DFT results

Co1 Fe4 Ni1 Pt2 (Amm2) was studied in PBEsol, where its cell volume per atom equals 12 Å^3/atom.

Within PBE, H1 Na1 O7 P2 Zn1 (P-1) (+1.5% [100] uniaxial strain) is found to have a cell volume per atom of 11 Å^3/atom. Experimentally, unstrained H1 Na1 O7 P2 Zn1 (P-1) has a volume of 10.75 Å³/atom (diffraction).

Within PET-OMAD-S (machine-learned potential), Pd3Au (Pm-3m) (on the lattice of Ag3Au) is found to have a min. optical phonon freq. at Γ (imag. as negative) of 101.8 cm-1.

Within LDA, Co1 Ni1 Si4 (C2/m) (+6.75% [010]/[001] shear strain) is found to have a calculated band gap of 0.0 eV.

Within PBEsol, NaCr2O4 (Imma) (remark: not the ground state) is found to have a net magnetic moment μ of 0.0 Bohr magnetons per atom.

Within PBEsol, Co2 Cu2 Ni1 Ru3 (C222) is found to have a calculated band gap of 0.0 eV.

Cd4SeTe3 (R-3m) was studied in PBEsol, where its cell volume per atom equals 26 Å^3/atom.

Rb2MnF6 (Fm-3m) was studied in AM05, where its net magnetic moment μ equals 0.3 Bohr magnetons per atom.